[HSE06] Nb4Au (Fmmm): average volume per atom = 17.6 Å³ per atom
[HSE06] VPt2 (Cmcm): average volume per atom = 14.5 Å³ per atom; vs experimental value: VPt2 (Immm): volume 14.39 Å³/atom (diffraction)